rock-salt SrO by GW (G0W0 from PBE) → calculated smallest direct gap 5.216 eV [measured: smallest direct gap 5.79 eV (NaCl type, single crystal, 2 K, direct gap at X point)]
O3-type NaCrS₂ by DFT-PBEsol → a 3.538 Å, unit-cell parameter c 19.23 Å, calculated density 3.324 g cm⁻³, avg. NN distance rNN 2.505 Å, shortest bond length from Cr to its first coordination sphere 2.401 Å, largest Cr–ligand distance in the first coordination shell 2.401 Å [measured: a = 3.55, c = 19.5 Å (caswellsilverite), density 3.3 g/cm³ (caswellsilverite, calculated from cell, X-ray)]
monoclinic Zr₂TiN₃ [P2/m] by PET-MAD-S 1.6 (machine-learned potential) → volume 11.4 A^3/atom
rhombohedral CuAlAsCl [R3m], biaxial ε∥ = +1.2%, (0001) plane by vdW-DF-cx → calculated smallest direct gap 1.386 eV
rhombohedral SrTiO₃ [R3m], biaxial ε∥ = +0.75%, (112̄0) plane by DFT-PBE → volume 12.5 A^3/atom [measured: unstrained SrTiO3 (Pm-3m): volume 11.85 Å³/atom (diffraction)]
trigonal ZrPt₂Se₆ [P3̄m1], lattice parameters set to TiPt₂Se₆ values by DFT (LDA) → electronic DOS in a window of about ±0.2 eV centered on the Fermi energy 0.169 states/eV per atom
orthorhombic Sb2Se3 [Pnma], -1.5% biaxial strain in the (100) plane by HSE06@PBE (remark: doubtful: the k-points may have missed a band edge, or a crossing of bands) → calculated band gap Eg 1.30 eV [measured: unstrained Sb2Se3 (Pnma): band gap 1.2 eV (300 K)]
monoclinic SnCSi₂O₈ [C2], biaxial ε∥ = -1.5%, (001) plane by SCAN (remark: doubtful: it includes the strain energy of another functional's geometry) → E_strain -2.059 meV atom⁻¹
orthorhombic PtNiGeSi [Pmn2₁], [010] axis strained by +3%, remaining dimensions unchanged by DFT-PBE → calculated band gap Eg 0.00 eV
CsCl-type RbBr [Pm-3m] by hybrid DFT (HSE06) → calculated smallest direct gap 5.269 eV [measured: RbBr (Fm-3m): band gap 7.2 eV]
monoclinic SiO₂ [C2/c], -3% strain applied along the [010] axis by non-SCC DFTB (tight binding) → volume 13.3 A^3/atom [measured: unstrained SiO2 (C2/c): volume 17.22 Å³/atom (diffraction)]
cubic Au₃Sn [Pm3̄m] by DFT (LDA) → ΔHf -0.03 eV per atom
orthorhombic Na₂SiO₃ [Cmc2₁], +2% biaxial (010) strain at constant perpendicular cell length by DFT-PBEsol → frequency of the lowest Γ-point optical mode (negative values denote imaginary frequencies) 135.9 cm^-1, direction-averaged optical dielectric constant 2.442, n_avg (long-wavelength limit, mean over directions) 1.563 [measured: unstrained Na2SiO3 (orthorhombic, Cmc21): refractive index 1.52 (single listed value)]
cubic CoRu₂ [Fm3̄m], lattice parameters set to CoCu₂ values by DFT-PBEsol → electronic DOS in a window of about ±0.2 eV centered on the Fermi energy 1.453 states/eV per atom, average vF 3.315 10⁵ m/s, spin polarisation in the vicinity of the Fermi level -13.16 %, largest on-site spin moment 0.893 μ_B
Sn₃PbO₄, nanosheet, ΔL/L0 = +1.6% along the in-plane direction orthogonal to a shortest lattice vector, other dimensions clamped by HSE06@PBE → calculated band gap Eg 3.55 eV
GaBP2 [P-4m2] by SevenNet-l3i5 (machine-learned potential) → frequency of the lowest Γ-point optical mode (negative values denote imaginary frequencies) 83.08 cm^-1
hexagonal WS₂ [P6₃/mmc], biaxial ε∥ = -2%, (0001) plane by PBE+D3(BJ) → frequency of the lowest Γ-point optical mode (negative values denote imaginary frequencies) 30.69 cm^-1, direction-averaged optical dielectric constant 11.55 [measured: unstrained WS2 (3R, R3m): electronic permittivity 6.8 (along c, 77 K, derived from reflectance at 0.83 um, liquid-nitrogen temperature)]
monoclinic Zr₂SnPtS₈ [C2/m], biaxial ε∥ = -1.2%, (100) plane by DFT-PBE → volume 23.0 A^3/atom
rhombohedral Mg₂TiGeO₆ [R3] by MACE-MPA-0 (machine-learned potential) → arithmetic mean of the Voigt and Reuss shear moduli 82.33 GPa, E_VRH 210.4 GPa, single-crystal elastic constant C11 311.5 GPa, single-crystal elastic constant C12 128.8 GPa, single-crystal elastic constant C13 76.35 GPa, single-crystal elastic constant C33 252.3 GPa
tetragonal AuMnSb [P4/nmm] by PW91 → magnetization M 1.14 μB per atom
Sc2Al3BN6 [P3m1] by optB88-vdW → hole eff. mass (directional harmonic avg.) 1.393 m_e
trigonal Ag₂Al₃ [P3̄m1] by DFT-PBE → frequency of the lowest Γ-point optical mode (negative values denote imaginary frequencies) 59.27 cm^-1
orthorhombic TaVO₅ [Pmn2₁] by PBEsol+U → hole eff. mass (directional harmonic avg.) 2.237 m_e
Al₂SeS, nanosheet, lattice parameters set to Ga₂SeS values by DFT (r2SCAN) → electron affinity χ 3.87 eV
tetragonal WGeSi [I4mm] by DFT-PBE → ΔHf -0.11 eV per atom
Ni3Fe [I4/mmm] by DFT-PBE → volume 11.1 A^3/atom [measured: Ni3Fe (Pm-3m): volume 11.14 Å³/atom (diffraction)]
orthorhombic CuGaSTe [I2₁2₁2₁], biaxial ε∥ = -0.8%, (010) plane by PBE+D3(BJ) → volume 22.6 A^3/atom
rhombohedral Sc₃Al₂N₅ [R3̄m] by DFT-PBE (remark: doubtful: it includes the strain energy of another functional's geometry) → ΔHf -1.63 eV per atom
Ge2Sb2S5 [Cm] by HSE03 → calculated smallest direct gap 0.487 eV
Si2GeO6 [C222], -1.6% biaxial strain in the (001) plane by PBE0@PBE → calculated smallest direct gap 7.360 eV
hexagonal NbMoTe₄ [P6̄m2] by r2SCAN+rVV10 (remark: doubtful: it includes the strain energy of another functional's geometry) → ΔHf -0.40 eV per atom
cubic GdPtHgMg [F4̄3m] by DFT (r2SCAN) → magnetization M 1.82 μB per atom